Q: What does r2SCAN give for cubic double perovskite strontium zinc tungstate (at 2 GPa)?
A: The lattice constant a is 7.930 Å, the density is 6.933 g/cm³ and the mean distance to the nearest neighbour is 2.106 Å.
In the lab, Sr2ZnWO6 (Fm-3m) at ambient pressure shows a = 7.956 Å (diffraction).

Task: estimate the PBE result for MoC (molybdenum monocarbide) in Fm3̄m, no. 225 (on the lattice of VC).
Answer: computed band gap 0.00 eV
Experimentally, unstrained MoC (NaCl type, Fm-3m) has a band gap of 0 eV (a metal, no gap).

Q: What does PBE give for cubic germanium(II) telluride in Fm3̄m, no. 225?
A: The volume is 27.0 Å³ per atom.
When it is measured, the volume is 27.27 Å³/atom (diffraction).

Task: estimate the PBEsol result for GeO₄Ti in P6₃, no. 173 (on the lattice of GeSiO4).
Answer: mean distance to the nearest neighbour 1.725 Å and mean distance from the Ti site to its 4 nearest neighbours 1.782 Å

Task: estimate the SevenNet-l3i5 (machine-learned potential) result for CN₄TiV₄ in P3m1, no. 156 (remark: without LO-TO splitting).
Answer: top optical phonon 831 cm⁻¹

Task: estimate the PBE result for Li₃SbTe₄ in Amm2, no. 38.
Answer: density of states within about 0.4 eV of the Fermi level 0.231 states/eV per atom and energy relative to the I-42m order -1.896 meV/atom

Q: What does r2SCAN give for hexagonal diamond elemental silicon (remark: without LO-TO splitting)?
A: The top optical phonon is 514 cm⁻¹.
When it is measured, the highest zone-centre phonon is 516 cm⁻¹ (4-layer polytype, powder, Raman at room temperature).

Q: What does r2SCAN give for HfMoN₂ in P4/mmm, no. 123?
A: The volume is 10.8 Å³ per atom.